formula & symmetry & system & experimental value & method & remark & result \\
\hline
hausmannite (Mn₃O₄) & - & biaxially strained by +1% in the (100) plane & unstrained Mn3O4 (I41/amd): volume 11.21 Å³/atom (diffraction) & GGA-PBEsol & not the ground state & volume 11.2 Å³ per atom \\
In₅CuS₈ & F-43m, no. 216 & - & - & PET-MAD-S 1.6 (machine-learned potential) & - & formation energy -0.76 eV per atom \\
C & - & 2D form, biaxial strain ε_∥ = +2.4% & - & r²SCAN & - & energy relative to the unstrained cell 37.59 meV/atom; mean in-plane stress, positive in tension 9.194 N/m \\
Sn₃TiMg₂O₁₀ & Cm, no. 8 & biaxially strained by +2.25% in the (001) plane & - & MACE-MPA-0 (machine-learned potential) & - & volume 13.4 Å³ per atom \\
MgZn2O3 & P3m1 & +1.5% biaxial strain in the (0001) plane & MgZn2O3 (alloy, P63mc): band gap 3.99 eV (film, optical transmission) & PBE+D3(BJ) & - & calculated smallest direct gap 1.250 eV \\
CaLi₂GeO₄ & I-42m, no. 121 & biaxially strained by -1% in the (001) plane & unstrained CaLi2GeO4 (I-42m): volume 10.89 Å³/atom (diffraction) & GGA-PBEsol & - & volume 10.7 Å³ per atom \\
TiHfSr₂O₆ & Pmm2, no. 25 & biaxially strained by -2.4% in the (001) plane & - & GGA-PBEsol & - & mean electron effective mass 0.84 electron masses \\
V₃Ga₃As₈ & P-6, no. 174 & - & - & RPBE & - & net magnetic moment 0.07 μB per atom \\
Fe₃TiLi₄O₈ & C2/m, no. 12 & - & - & PBE+U & - & net magnetic moment 0.38 μB per atom \\
delafossite CrAgO₂ & R-3m, no. 166 & - & volume 11.90 Å³/atom (diffraction) & rSCAN & - & volume 12.0 Å³ per atom \\
HgCd4S4Se & I-4m2 & on the lattice of PbCd4S4Se & - & LDA & - & mean distance to the nearest neighbour 2.559 Å; mean distance from the Hg site to its 4 nearest neighbours 2.569 Å \\
antiperovskite Sc₃BPb & - & +3% [110]/[001] shear strain & - & GGA-PBE & - & calculated band gap 0.00 eV \\
Hg₂CdMg₂Se₅ & I-4m2, no. 119 & keeping the Mg₂CdHg₂S₅ lattice & - & LDA & - & mean electron effective mass 0.08 electron masses \\
Zr₃O & R-3c, no. 167 & +1.5% [0001] uniaxial strain & - & GGA-PBE & - & energy relative to the unstrained cell 1.983 meV/atom; uniaxial stress, positive in tension 2.363 GPa \\
GeAs₂STe₃ & - & 2D form & - & LDA & - & calculated band gap 0.19 eV \\
HfSiC2 & P63mc & - & - & SevenNet-l3i5 (machine-learned potential) & - & bulk modulus 160 GPa \\
Ru₂SrBaO₆ & Imm2, no. 44 & - & - & GGA-PBE & - & formation energy -1.76 eV per atom \\
Ta₃W₂ & Fmmm, no. 69 & - & - & r2SCAN+rVV10 & - & calculated band gap 0.00 eV \\
MgCaAsI & Pmm2, no. 25 & biaxially strained by +2% in the (001) plane & - & GGA-PBEsol & - & lattice constant a 4.588 Å; lattice constant b 4.803 Å; lattice constant c 6.554 Å; density 3.060 g/cm³; mean distance to the nearest neighbour 2.734 Å; shortest distance from Ca to its first shell of neighbours 2.798 Å \\
FeCuK₂H₆ & P4/mmm, no. 123 & - & - & GGA-PBE & - & net magnetic moment 0.20 μB per atom \\
Fe6CuSn4 & R-3m & - & - & LDA & - & net magnetic moment 1.10 μB per atom \\
BiTiBaNaO₆ & F-43m, no. 216 & - & - & GGA-PBE & - & volume 13.7 Å³ per atom \\
MnMgSe₂ & P-4m2, no. 115 & - & - & SevenNet-l3i5 (machine-learned potential) & - & volume 26.6 Å³ per atom \\
tetragonal TiPbO₃ & P4mm, no. 99 & - & volume 12.62 Å³/atom (298 K, diffraction) & GGA-PBE & doubtful: it relaxed to a cell whose proportions differ from the given one's by over 8% & volume 14.1 Å³ per atom \\